First-principles data

formula, space group, measured, functional, G [GPa], Young's modulus [GPa]
SmScS3, Pnma, -, r²SCAN, 39, 102
Mn2AlTe4, Fd-3m, -, r²SCAN, 22, 58
Sb3O4F7, "P21/m, #11", -, r²SCAN+rVV10, 26, 61
Al2Mg3O6, "R-3m, #166", -, r²SCAN, 74, 183
AlRe4Ta3, "I4/mmm, #139", -, GGA-PBEsol, 127, 332
Zn6Rh8Te, "P4/mmm, #123", -, r²SCAN, 77, 204
ordered In0.75Al0.25N, "I-42m, #121", -, r²SCAN+rVV10, 69, 181
AlLa3O, "Pm-3m, #221", -, r²SCAN, 41, 103
SnHg7P4Br6, "P213, #198", -, r²SCAN+rVV10, 14, 39
IrSrO4, "C2/c, #15", -, r²SCAN, 30, 78
Rb3Ba4Ca8Si5As2, P4/mmm, -, r²SCAN+rVV10, 15, 35
IrK3O5, "C2/m, #12", -, r²SCAN, 19, 49
Ni2SiO4, Pnma, shear modulus 79.5 GPa (Brillouin spectroscopy), r²SCAN+U, 81, 208
TaNbSi, Fmmm, -, r²SCAN, 116, 296
ordered Ba0.5Sr0.5I2, "P212121, #19", -, r²SCAN+rVV10, 8, 21
WTiN3, "Cmcm, #63", -, GGA-PBEsol, 155, 397
Sr9Tl10O14, "C2/m, #12", -, r²SCAN, 18, 46
Cu2BiSr4RbO8, "P-1, #2", -, r²SCAN, 31, 77
Mn8TiSi15O40, P-1, -, r²SCAN+U, 81, 204
Mg45Tb13Si, "R3m, #160", -, r²SCAN, 23, 59
Mo2Zn3O9, "P21/m, #11", -, r²SCAN, 28, 71
HfRaN2, "R-3m, #166", -, r²SCAN+rVV10, 98, 241
Bi2SrO6, "P-31m, #162", -, r²SCAN+rVV10, 39, 101
marcasite-type sodium hyperoxide, -, -, r²SCAN+rVV10, 12, 33
Sn3MnO8, "P21/c, #14", -, r²SCAN+rVV10, 105, 270
ThAc2BaGeS3, "P4/mmm, #123", -, r²SCAN, 38, 97
PtTe, "R-3m, #166", -, r²SCAN+rVV10, 24, 62
Ni4GeAs, "P21/m, #11", -, r²SCAN, 20, 58
NiCoMnGe, "P21/m, #11", -, r²SCAN, 63, 167
Ti5Pt2N4, "P-3m1, #164", -, DFT-LDA, 118, 309
ordered In0.25Al0.75Sb, "Pmn21, #31", -, r²SCAN+rVV10, 29, 75
AlAsSe, "Pm, #6", -, r²SCAN+rVV10, 15, 39